Within HSE06, the (100) SrRhSn surface (P4/nmm) (thickness t = 6.7 Å) is found to have a calculated band gap of 0.00 eV.
Within r2SCAN, the (11-20) surface of YTaN2 (P63/mmc) (6.3 Å film) is found to have a calculated band gap of 0.00 eV.
the (100) Sb5Se5S2 surface (C2/m) (thickness t = 6.6 Å) was studied in HSE06, where its calculated band gap equals 0.00 eV.
Within PBEsol+DMFT, CrSe2 (P-3m1) is found to have a calculated band gap of 0.00 eV. In the lab, CrSe2 (1H (trigonal prismatic) monolayer, P63/mmc) shows a band gap of 0.75 eV (monolayer, film, nanostructure, scanning tunneling spectroscopy).
the (10-11) Ti4C surface (R-3m) (thickness t = 10.3 Å) was studied in r2SCAN, where its calculated band gap equals 0.00 eV.
The (001) surface of PdAg2 (Pnma) (9.1 Å film) was studied in BEEF-vdW, where its calculated band gap equals 0.00 eV.
the (100) HfZrZn4 surface (Immm) (thickness t = 8.5 Å) was studied in HISS, where its calculated band gap equals 0.00 eV.
Sr5Ta4O15 (P-3m1) was studied in LDA, where its calculated band gap equals 3.00 eV. Experimentally, Sr5Ta4O15 (P-3m1) has a band gap of 4.75 eV (hexagonal, powder).
The (100) surface of Ni5Ge (C2/m) (14.7 Å film) was studied in HISS, where its calculated band gap equals 0.00 eV.
the (110) Hf2FeIn surface (P4/mmm) (thickness t = 6.4 Å) was studied in HISS, where its calculated band gap equals 0.00 eV.
Fe2Pd3Pt3 (Fmmm) was studied in PBEsol+SOC (remark: not the ground state), where its calculated band gap equals 0.00 eV.
Within PBEsol, the (100) TaCo4Al3 surface (I4/mmm) (thickness t = 6.1 Å) is found to have a calculated band gap of 0.00 eV.
the (11-20) LiCrSe2 surface (R-3m) (thickness t = 14.6 Å) was studied in r2SCAN+rVV10, where its calculated band gap equals 0.28 eV.
Within optPBE-vdW, the (100) IrNi4 surface (I4/m) (thickness t = 8.4 Å) is found to have a calculated band gap of 0.00 eV.
Within LAK, FrICl2 (R-3m) is found to have a calculated band gap of 2.81 eV.
Within HSE06, the (010) Cs2SiH2F4 surface (C2/m) (thickness t = 11.8 Å) is found to have a calculated band gap of 5.17 eV.
Within HSE06, the (11-20) SrAlSiH surface (P3m1) (thickness t = 16.8 Å) is found to have a calculated band gap of 1.14 eV. When bulk SrAlSiH (P3m1) is measured, the band gap is 0.63 eV (powder, optical absorption).
SnGe3SeSTe2 (Pm) was studied in HSE06 (remark: doubtful: the k-points may have missed a band edge, or a crossing of bands), where its calculated band gap equals 0.54 eV.
the (101) Sc3Ir2Zn surface (P4/mmm) (thickness t = 9.1 Å) was studied in HSE06, where its calculated band gap equals 0.00 eV.
Within r2SCAN, the (10-10) Sc2ZrN3 surface (P-3m1) (thickness t = 11.0 Å) is found to have a calculated band gap of 0.00 eV.
SrRuTeO6 (P312) was studied in LDA, where its calculated band gap equals 0.00 eV.
Within PBEsol, the (100) surface of SrAu2SnS4 (I222) (6.5 Å film) is found to have a calculated band gap of 2.09 eV.
Within HSEsol, Ir4Sb4TeS3 (R3) is found to have a calculated band gap of 1.77 eV.
Within HSE12s, Pt2PdB (Cmcm) is found to have a calculated band gap of 0.00 eV.